gallium (Ga), thin film exposing the (0001) face, ~12 Å thick by PBEsol => lattice parameter a 7.021 Å, mean nearest-neighbor separation 2.630 Å, out-of-plane distance between the outermost atoms 10.53 Å
cubic SrPd3O4 (Pm-3n), nitrogen dopant on an oxygen site (N(O)), 1/16 substitution by SevenNet-l3i5 (machine-learned potential) => ΔE_sub 2.83 eV
monoclinic W2S3Se (Cm), two-dimensional structure, 1-layer slab by LDA (remark: doubtful) => IP 5.59 eV
CaH2O2 (P-3m1), sheet, 2 layers by PBE+D3(BJ) => out-of-plane distance between the outermost atoms 9.020 Å, average interlayer spacing 4.785 Å
Bi3SbS6, two-dimensional structure by PBE+D3(BJ) => calculated E_g 1.12 eV
lithium (Li), thin film exposing the (110) face, ~7 Å thick by LDA => calculated E_g 0.00 eV
Ni2P (P-62m) by LAK => DOS within ~0.4 eV of E_F 0.505 states/eV per atom
monoclinic Co4HfZrSi4 (C2/m) by PBE => lattice parameter a 10.33 Å, b 3.735 Å, lattice parameter c 7.471 Å, density ρ 7.632 g cm⁻³, mean nearest-neighbor separation 2.367 Å, β angle of the conventional unit cell 111.2 deg
zinc-blende cadmium selenide, (110) face, d_slab = 4.3 Å by PET-MAD-S 1.6 (machine-learned potential) => E_surf 0.31 J m⁻²
tetragonal zinc indium selenide (ZnIn2Se4) (I-4), at a (001) biaxial strain of -1% by PBEsol+D3(BJ) => calculated widest DOS gap near the Fermi level E_F 0.893 eV, calculated electronic gap between occupied and empty levels 0.893 eV; vs measured: unstrained ZnIn2Se4 (defect chalcopyrite, I-4): band gap 1.82 eV (298 K)
triclinic RbSb2S4 (P-1) by PBE => average electron effective mass 0.78 m₀
trigonal Mn9Cu3C2N (P-3m1) by PBEsol => E_f -0.01 eV per atom
rhombohedral ZrSiC2 (R3m) by PBE0@PBE => calculated lowest direct band-gap energy E_dir 2.467 eV
In2GeSiO7 (Cm) by PBEsol (remark: doubtful) => lattice parameter a 6.600 Å
parascandolaite (potassium magnesium fluoride), gallium dopant on a magnesium site (Ga(Mg)), 1/8 substitution by MACE-MPA-0 (machine-learned potential) => ΔE_sub 4.37 eV
trigonal MgCdZn2S4 (P3m1), (11-20) face, d_slab = 9.8 Å by PBEsol => E_surf 0.46 J m⁻²
monoclinic Cs2AuCuO2 (C2/m), (010) face, d_slab = 11.6 Å by PBEsol => E_vac − E_CBM 1.48 eV
cubic CoFe (Pm-3m) by PBE+D2 (remark: doubtful: it includes the strain energy of another functional's geometry) => E_f -0.04 eV per atom
monoclinic niobium diphosphide (NbP2) (C2/m), neutral phosphorus monovacancy (V(P)) (4-fold site), 36 atoms per supercell by PBE0 (remark: doubtful: the step to a band edge, which was taken from another method's bands, may not hold here) => calculated electronic gap between occupied and empty levels 0.000 eV
GeS (R3m), neutral S vacancy, 32-atom cell by PBEsol => mean radial shift ⟨Δr⟩ of the defect's first neighbours (negative if inward) -0.152 Å, greatest distance moved by any host atom 0.447 Å
orthorhombic CsCuO (Cmcm) by PBEsol => volume per atom 25.4 A^3/atom; vs measured: volume 25.60 Å³/atom (diffraction)
monoclinic HfSnS4 (C2/m), two-dimensional structure, 1-layer slab by PBEsol => calculated lowest direct band-gap energy E_dir 0.945 eV
In2TeSe (Cm) by r2SCAN+rVV10 => average electron effective mass 0.11 m₀
zinc-blende InSb (F-43m), (110) surface, 13.8 Å film by WC => calculated E_g 0.56 eV; vs measured: bulk InSb (zinc blende, F-43m): band gap 0.24 eV
Mo2C (Pbcn), (010) surface, 6.0 Å film by PBEsol => mean nearest-neighbor separation 2.061 Å, slab thickness d between the centres of the outermost atoms 4.604 Å, shortest interatomic contact 2.026 Å
Al2AsSb (P2), Si substituting for Al (site 2 of 2), 1 in 12 by SCAN (remark: doubtful: it includes the strain energy of another functional's geometry) => ΔE_sub 1.89 eV
trigonal silver indium selenide (AgInSe2) (P3m1) by PBEsol => lattice parameter a 4.288 Å, lattice parameter c 6.927 Å, density ρ 5.730 g cm⁻³, mean nearest-neighbor separation 2.578 Å, shortest interatomic contact 2.530 Å; vs measured: AgInSe2 (chalcopyrite, I-42d): density 5.8 g/cm³
cubic germanium nitride (Ge3N4) (I-43d), neutral fluorine interstitial (F(i)), 28 atoms per supercell by HSE06 => calculated widest DOS gap near the Fermi level E_F 2.608 eV, calculated electronic gap between occupied and empty levels 0.000 eV, net spin magnetisation per cell 1 Bohr magnetons, maximum atom-resolved spin moment 0.116 Bohr magnetons
trigonal GaAlPSb (P3m1) by r2SCANh => calculated electronic gap between occupied and empty levels 0.130 eV
trigonal SnGe2 (P-3m1), (11-20) face, H-terminated 6.4 Å slab by PBE => film thickness t between the outermost non-hydrogen atom centers 4.347 Å, minimum pair distance r_min (H atoms omitted) 2.476 Å
rhombohedral cesium oxide (Cs2O) (R-3m), (11-20) face, d_slab = 6.4 Å by LDA => IP 2.12 eV
HfZr2CN2 (P3m1), S substituting for N (next to 3 Hf and 3 Zr), 25% S by r2SCAN => DOS within ~0.4 eV of E_F 0.331 states/eV per atom